DFT results

At the DFT-HSE06 level, Sr2MgHg3 in Cm shows a formation energy of -0.45 eV per atom.
At the r2SCAN+D3(BJ) level, Au2ClF3 in P-1 (remark: doubtful: it includes the strain energy of another functional's geometry) shows an E − E(C2 order, 50% unlike pairs) of -33.89 meV/atom.
According to B3LYP, Hf2Sn3S4Se6 in P3m1 (-1.5% biaxial strain in the (0001) plane) has a calculated lowest direct bandgap of 2.078 eV.
Experimentally, TiS2 (C2/m) at ambient pressure has a volume of 39.12 Å³/atom (diffraction). According to BEEF-vdW, titanium disulfide in R-3m (at 4 GPa) has a cell volume per atom of 19.6 Å^3/atom.
According to N12, Ba3In2Bi4 in C2/m (+1.5% uniaxial strain along [001]) has an electronic DOS in a window of about ±0.2 eV centered on the Fermi energy of 0.180 states/eV per atom.
At the DFT-r2SCAN level, VWGe4 in C2/m (-0.8% biaxial strain in the (100) plane) shows a calculated band-gap energy of 0.00 eV.
At the DFT-r2SCAN level, Lu2SSe2 in Immm (+1% uniaxial strain along [001]) shows a CBM effective mass of 0.39 mₑ.
At the PET-OMat-S (machine-learned potential) level, Hf3Pt in Pm-3n shows a cell volume per atom of 19.7 Å^3/atom.
According to DFT-r2SCAN, Co5Al3 in Cmmm has a magnetic moment of 0.75 μB/atom.
According to r2SCAN+D3(BJ)-ATM, CaZnV2O7 in C2 has an orientationally averaged effective hole mass (harmonic average) of 2.387 mₑ.
According to PET-MAD-S 1.6 (machine-learned potential), Pd5Cu4 in I4/mmm has a cell volume per atom of 13.5 Å^3/atom.
At the DFT-PBEsol level, Sr2RhFeGe2 in P-4m2 shows a cell volume per atom of 22.3 Å^3/atom.